How well do first-principles methods describe EuIn2Ir4Ge4 (I-42m)?

Lattice constant a
- calculated, PBE+U: 7.01 Å
- calculated, GGA-PBEsol: 6.901 Å
- experiment: 6.902 Å

Band gap
- calculated, HSE: 0.34 eV
- calculated, GGA-PBEsol: 0.00 eV
- calculated, r²SCAN: 0.09 eV
- experiment: 0.26 eV (optical)

Lattice constant c
- calculated, GGA-PBEsol: 8.702 Å
- calculated, PBE+U: 8.813 Å
- experiment: 8.715 Å